Calculated properties

HSE predicts that AlB3P2As2 (R3m) has a theoretical direct band gap of 2.301 eV. GGA-PBEsol predicts that nitrogen at the oxygen position (N_{O}) (site 3 of 3) in Al4CO4 (#36) (sublattice concentration 1/16) has a substitution energy of 5.03 eV. GGA-PBEsol predicts that Zr2Si (#140) has a volume per atom of 18.8 Å^3/atom. In experiments on it, the volume is 19.39 Å³/atom (diffraction). GGA-PBEsol gives phosphorus at the selenium position (P_{Se}) in a sheet of MoSe2 (dopant: P, 4.17%) (remark: doubtful) a net spin magnetization integrated over the cell of 0.919 Bohr magnetons.